Within r2SCAN meta-GGA, CuCo$_{2}$Ge$_{2}$ (space group Pnma) is found to have a site magnetic moment (max.) of 1.09 μ_B, a magnetic polarization J of 0.00 T, an unsigned degree of spin polarisation at E$_{F}$ of 0.00 % and an energy by which FM order is favored over the best competing order of -30 meV per magnetic atom.
Within HSEsol, Sc7In8TiSe16 (space group C2/m) is found to have a site magnetic moment (max.) of 0.84 μ_B and a magnetic polarization J of 0.01 T.
In experiments on NaNiO2 (C2/m), the ordered moment is 1 μB (monoclinic Jahn-Teller distorted layered structure, powder, for Ni, neutron diffraction). O'3-NaNiO2 (space group C2/m) was studied in HSE06 hybrid DFT, where its site magnetic moment (max.) equals 0.88 μ_B, its magnetic polarization J equals 0.00 T and its energy by which FM order is favored over the best competing order equals -1 meV per magnetic atom.
Within r2SCAN meta-GGA, GaV$_{4}$N$_{2}$ (space group Cmcm) is found to have a site magnetic moment (max.) of 0.98 μ_B, a magnetic polarization J of 0.00 T, an unsigned degree of spin polarisation at E$_{F}$ of 0.00 % and an energy by which FM order is favored over the best competing order of -9 meV per magnetic atom.
Within r2SCANh, Cd$_{8}$MnGe$_{7}$P$_{16}$ (space group I$\bar{4}$) is found to have a site magnetic moment (max.) of 3.67 μ_B and a magnetic polarization J of 0.05 T.
Within r2SCAN meta-GGA, MnSrNaH$_{6}$ (space group F$\bar{4}$3m) is found to have a site magnetic moment (max.) of 1.54 μ_B, a magnetic polarization J of 0.00 T and an energy by which FM order is favored over the best competing order of -3 meV per magnetic atom.
BaBi3Fe3TiO12 (space group P1) was studied in r2SCAN meta-GGA (remark: the magnetic order is undecided), where its site magnetic moment (max.) equals 3.66 μ_B, its magnetic polarization J equals 0.22 T and its energy by which FM order is favored over the best competing order equals -153 meV per magnetic atom.
Cu16FeGa15Se24S8 (space group P1) was studied in r2SCAN meta-GGA, where its site magnetic moment (max.) equals 3.48 μ_B, its magnetic polarization J equals 0.00 T and its energy by which FM order is favored over the best competing order equals -3 meV per magnetic atom.
Within r2SCAN+U, Mn$_{8}$CoCa$_{8}$Si$_{7}$O$_{32}$ (space group Cm) (remark: the magnetic order is undecided) is found to have a site magnetic moment (max.) of 4.27 μ_B, a magnetic polarization J of 0.24 T and an energy by which FM order is favored over the best competing order of -45 meV per magnetic atom.
NiCu$_{6}$Dy$_{2}$Ba$_{4}$O$_{15}$ (space group Cmmm) was studied in r2SCAN meta-GGA (remark: 4f moments left out), where its site magnetic moment (max.) equals 0.71 μ_B, its magnetic polarization J equals 0.00 T, its unsigned degree of spin polarisation at E$_{F}$ equals 0.00 % and its energy by which FM order is favored over the best competing order equals -28 meV per magnetic atom.
Within r2SCAN meta-GGA, GdTlK$_{2}$I$_{6}$ (space group P2$_{1}$/c) (remark: the magnetic order is undecided) is found to have a site magnetic moment (max.) of 7.01 μ_B, a magnetic polarization J of 0.18 T and an energy by which FM order is favored over the best competing order of 0.0 meV per magnetic atom.
Within r2SCAN+U, Zn$_{7}$BeFe$_{4}$P$_{8}$O$_{32}$ (space group P1) (remark: the magnetic order is undecided) is found to have a site magnetic moment (max.) of 3.51 μ_B, a magnetic polarization J of 0.30 T and an energy by which FM order is favored over the best competing order of 0.0 meV per magnetic atom.
Within r2SCAN+rVV10, GdNa$_{3}$Br$_{6}$ (space group P2$_{1}$/c) (remark: the magnetic order is undecided) is found to have a site magnetic moment (max.) of 6.97 μ_B, a magnetic polarization J of 0.28 T and an energy by which FM order is favored over the best competing order of 0.0 meV per magnetic atom.
Within r2SCANh, MoBa$_{15}$P$_{48}$ (space group P1) (remark: the magnetic order is undecided) is found to have a site magnetic moment (max.) of 1.28 μ_B and a magnetic polarization J of 0.01 T.
Within r2SCAN meta-GGA, Ni$_{4}$CoY (space group Cmmm) is found to have a site magnetic moment (max.) of 1.92 μ_B, a magnetic polarization J of 0.48 T, an unsigned degree of spin polarisation at E$_{F}$ of 58 % and an energy by which FM order is favored over the best competing order of 36 meV per magnetic atom.
MgCu$_{16}$Ca$_{15}$O$_{32}$ (space group I4/mmm) was studied in r2SCAN+U, where its site magnetic moment (max.) equals 0.55 μ_B and its magnetic polarization J equals 0.00 T.